Crystal  Space group  System  observed  Functional  Remark  Result
ZrBr3 (zirconium tribromide)  P63/mcm  +2.4% (11-20) biaxial strain  -  PBE+D3(BJ)  doubtful  density of states within about 0.2 eV of the Fermi level 0.431 states/eV per atom
YPbPS  P4/mmm  -  -  DFT (PBE)  -  density of states within about 0.2 eV of the Fermi level 0.057 states/eV per atom; shear modulus (Hill average) 41.30 GPa; Young's modulus (Hill average) 103.5 GPa; elastic constant C11 130.7 GPa; elastic constant C12 64.28 GPa; elastic constant C13 21.17 GPa
CoCuIn  P3m1  -  -  DFT (PBEsol)  -  density of states within about 0.2 eV of the Fermi level 1.028 states/eV per atom; mean Fermi velocity 2.556 10⁵ m/s; spin polarisation near the Fermi level -55.75 %; largest spin moment on one atom 0.938 μB
RuPdNi2Ge4  Pm  -  -  DFT (PBEsol)  -  density of states within about 0.2 eV of the Fermi level 0.321 states/eV per atom
RbLiAu2  P4/mmm  2 GPa  -  r2SCAN meta-GGA  -  density of states within about 0.2 eV of the Fermi level 0.183 states/eV per atom
MnBiTe3  C2/m  under +1.5% shear between [001] and [010]  -  rev-vdW-DF2  doubtful  density of states within about 0.2 eV of the Fermi level 0.269 states/eV per atom
HfZr4CN4  R-3m  +4.5% uniaxial deformation along [0001]  -  r²SCAN+rVV10  -  density of states within about 0.2 eV of the Fermi level 0.269 states/eV per atom
RuNi2Cu  P-6m2  -  -  DFT-LDA  -  density of states within about 0.2 eV of the Fermi level 1.115 states/eV per atom; mean Fermi velocity 3.113 10⁵ m/s
CuGe2ZrO5  P3m1  -  -  rev-vdW-DF2  -  density of states within about 0.2 eV of the Fermi level 0.229 states/eV per atom
Cr3MnSe4  P2/m  +3.6% uniaxial strain along [100], other dimensions held  -  DFT (PBEsol)  -  density of states within about 0.2 eV of the Fermi level 0.748 states/eV per atom; spin polarisation near the Fermi level -17.06 %; largest spin moment on one atom 3.587 μB; energy relative to the unstrained cell 8.314 meV/atom; uniaxial stress, positive in tension 4.758 GPa
VO2 (vanadium dioxide)  I41/amd  -  -  r2SCAN meta-GGA  -  density of states within about 0.2 eV of the Fermi level 0.406 states/eV per atom; spin polarisation near the Fermi level 100 %; largest spin moment on one atom 1.128 μB
ZrN (zirconium nitride)  P63/mmc  +1.5% (0001) biaxial strain  -  DFT (PBEsol)  -  density of states within about 0.2 eV of the Fermi level 0.253 states/eV per atom; energy relative to the unstrained cell 9.370 meV/atom; mean in-plane stress, positive in tension 8.630 GPa
HfNbCN  P4/mmm  +1% (001) biaxial strain  -  DFT-LDA  -  density of states within about 0.2 eV of the Fermi level 0.351 states/eV per atom; mean Fermi velocity 8.020 10⁵ m/s
Cd2SbCl  P3m1  -  -  r2SCAN meta-GGA  -  density of states within about 0.2 eV of the Fermi level 0.182 states/eV per atom; mean Fermi velocity 4.054 10⁵ m/s
Zr2Ti2NbN5  Immm  +3% (100) biaxial strain  -  LAK  -  density of states within about 0.2 eV of the Fermi level 0.384 states/eV per atom
Sn3SSe2  P-3m1  -  -  PBEsol+SOC  -  density of states within about 0.2 eV of the Fermi level 0.433 states/eV per atom
Ti3Nb3C4  P-3m1  at 2.5 GPa  -  DFT (PBE)  -  density of states within about 0.2 eV of the Fermi level 0.454 states/eV per atom
C54 TiSi2  Fddd  +2.25% uniaxial strain along [010], other dimensions held  -  DFT (PBE)  -  density of states within about 0.2 eV of the Fermi level 0.368 states/eV per atom
Cr3Pb  Pm-3n  -  -  LAK  doubtful  density of states within about 0.2 eV of the Fermi level 1.052 states/eV per atom
MgZrBi2  R-3m  -  -  DFT-LDA  -  density of states within about 0.2 eV of the Fermi level 0.454 states/eV per atom; mean Fermi velocity 4.896 10⁵ m/s
TiNbSi4  F222  (100)-plane biaxial strain: +1.5%, cell clamped out of plane  -  revPBE  -  density of states within about 0.2 eV of the Fermi level 0.276 states/eV per atom
SrEuCuO4  I4mm  -  -  DFT-LDA  -  density of states within about 0.2 eV of the Fermi level 1.122 states/eV per atom; spin polarisation near the Fermi level 80.59 %; largest spin moment on one atom 6.044 μB
NiB (nickel monoboride)  P63/mmc  in the RhB lattice  -  WC  -  density of states within about 0.2 eV of the Fermi level 0.655 states/eV per atom; mean Fermi velocity 3.800 10⁵ m/s; largest spin moment on one atom 0.000 μB
CaY  Pm-3m  -2% uniaxial deformation along [110]  -  vdW-DF-cx  -  density of states within about 0.2 eV of the Fermi level 1.589 states/eV per atom; mean Fermi velocity 2.410 10⁵ m/s; energy relative to the unstrained cell 1.352 meV/atom; uniaxial stress, positive in tension -0.664 GPa
L10 TiGa  -  -  -  DFT (PBEsol)  -  density of states within about 0.2 eV of the Fermi level 0.698 states/eV per atom; mean Fermi velocity 4.232 10⁵ m/s
SiGe2C  P-4m2  +0.5% uniaxial deformation along [100]  -  GFN1-xTB (tight binding)  -  density of states within about 0.2 eV of the Fermi level 0.091 states/eV per atom; energy relative to the unstrained cell 0.146 meV/atom; uniaxial stress, positive in tension 0.565 GPa
IrSi2  Fm-3m  -  -  r2SCAN meta-GGA  -  density of states within about 0.2 eV of the Fermi level 0.320 states/eV per atom; mean Fermi velocity 8.628 10⁵ m/s
Ni6MgAlC2  P4/mmm  (001)-plane biaxial strain: +3%, cell clamped out of plane  -  DFT (PBE)  -  density of states within about 0.2 eV of the Fermi level 0.584 states/eV per atom; energy relative to the unstrained cell 24.98 meV/atom; mean in-plane stress, positive in tension 11.20 GPa
fcc nickel  -  +0.75% (001) biaxial strain  unstrained Ni (Fm-3m): ordered moment 0.6 μB (for Ni, reduced to saturation at 0 K)  r2SCAN meta-GGA  -  density of states within about 0.2 eV of the Fermi level 1.328 states/eV per atom; mean Fermi velocity 3.320 10⁵ m/s; spin polarisation near the Fermi level -78.00 %; largest spin moment on one atom 0.742 μB
GaGe2InTe5  P3m1  -  -  optB86b-vdW  -  density of states within about 0.2 eV of the Fermi level 0.340 states/eV per atom
CoFe  P21/m  -  CoFe (Pm-3m): ordered moment 2.8 μB (for Fe, ordered alloy, approximate, neutron diffraction and magnetization)  DFT (PBE)  -  density of states within about 0.2 eV of the Fermi level 0.870 states/eV per atom; mean Fermi velocity 3.242 10⁵ m/s; spin polarisation near the Fermi level -62.63 %; largest spin moment on one atom 2.546 μB
FeSi-type manganese monosilicide  -  +3% (111) biaxial strain  unstrained MnSi (cubic B20, P213): ordered moment 0.4 μB (for Mn, 0 K)  AM05  -  density of states within about 0.2 eV of the Fermi level 0.756 states/eV per atom; spin polarisation near the Fermi level -38.34 %; largest spin moment on one atom 1.092 μB